Calculated properties

- In6PAs4Sb in Pmm2: LDA (remark: doubtful: it includes the strain energy of another functional's geometry) energy of formation -0.16 eV/atom
- MoRh in P2/m, at the lattice parameters of NbRh: r2SCAN lowest optical phonon at the zone centre (negative if imaginary) 90.43 cm⁻¹
- HfFe₅ in F4̄3m, +2.4% [110] uniaxial strain: HSE06 net moment 2.05 μB/atom
- Rb₂HgGeSe₄ in I4̄2m, -1.5% biaxial strain in (100), no Poisson relaxation: PBEsol+D3(BJ) energy relative to the unstrained cell 2.999 meV/atom, mean in-plane stress, positive in tension -1.186 GPa
- BaTiF6 in R-3m, +2.4% uniaxial strain along [11-20]: PBEsol calculated band gap 4.56 eV
- Hf₃CO₂ in Immm, (001) in-plane biaxial strain of -1%: CHGNet 0.3.0 (machine-learned potential) energy relative to the unstrained cell 2.696 meV/atom, mean in-plane stress, positive in tension -3.497 GPa
- Na₂LaBiS₄ in P2/m, +1% [100] uniaxial strain: PBEsol static permittivity 27.7
- Cu3N in Pm-3m, -1.5% uniaxial strain along [111]: CAM-B3LYP volume 14.0 Å³/atom; vs expt.: unstrained Cu3N (Pm-3m): volume = 13.87 Å³/atom (diffraction)